Calculated properties

| compound | space group | theory | formation energy [eV/atom] | measured |
|---|---|---|---|---|
| Ta6W5Hg2 | I4/mmm | DFT (r2SCAN) | 0.04 | - |
| TlAgS | Pnma | DFT (r2SCAN) | -0.29 | formation enthalpy -72.91 kJ/mol (298 K, EMF) |